Calculated properties

tetragonal H2Ti, pressure: 7.5 GPa by LDA (VWN) -> resistivity times mean free path, ρλ (in the basal plane) 15.73 10⁻¹⁶ Ω m², resistivity times mean free path, ρλ (along c) 13.48 10⁻¹⁶ Ω m²
B1 CaTe, biaxial ε_∥ = -3%, (111) plane by TPSS -> calculated band gap 1.38 eV [experimental value: unstrained CaTe (Fm-3m): optical gap = 4.1 eV]
cassiterite (O2Sn) by r2SCAN -> volume 12.1 Å³/atom [experimental value: volume = 11.92 Å³/atom (diffraction)]
N2NbRu (P-3m1) by r2SCAN -> density of states within about 0.2 eV of the Fermi level 0.552 states/eV per atom
β-Li3Sb, biaxial ε_∥ = -1.6%, (001) plane by r2SCAN -> electron effective mass 0.37 m_e
AuGeSc (P63mc), pressure: 10 GPa by PBEsol (remark: doubtful) -> resistivity at 300 K 47.2 μΩ cm [experimental value: AuGeSc (P63mc) at ambient pressure: resistivity = 60 μΩ cm (polycrystal, 300 K)]
I4LiNa3 (Pm-3m) by PBEsol -> calculated band gap 3.69 eV
fluorite-type H2Lu (Fm-3m) by r2SCAN -> elastic constant C44 86.05 GPa, Drude plasma energy (mean over directions) 5.276 eV, resistivity times mean free path, ρλ (mean over directions) 13.89 10⁻¹⁶ Ω m², Poisson's ratio (Hill average) 0.210, longitudinal speed of sound in a polycrystal 4.487 km/s, transverse speed of sound in a polycrystal 2.718 km/s
MgSe2Zn (R-3m), biaxial ε_∥ = -1%, (0001) plane by SevenNet-l3i5 (machine-learned potential) -> volume 20.0 Å³/atom
InN3Sc2 (I-4m2) by AM05 -> volume 14.8 Å³/atom
HfSiO4 (I41/amd), at 12 GPa by PBEsol (remark: doubtful) -> hole mass (harmonic mean over directions) 2.153 m_e
Nb2AlC MAX phase (P63/mmc), at 2 GPa by revPBE -> density of states within about 0.2 eV of the Fermi level 0.388 states/eV per atom
TiGeSi (Fdd2) by r2SCAN -> volume 14.9 Å³/atom
L12 LuAl3 (Pm-3m) by PBEsol -> resistivity at 300 K 7.4 μΩ cm
NaCl-type CsF by SCAN -> bulk modulus 28 GPa [experimental value: bulk modulus = 23.5 GPa (rock-salt)]
AsGa by GW (G0W0@PBEsol) -> calculated band gap 1.26 eV [experimental value: band gap = 1.42 eV (298 K, direct)]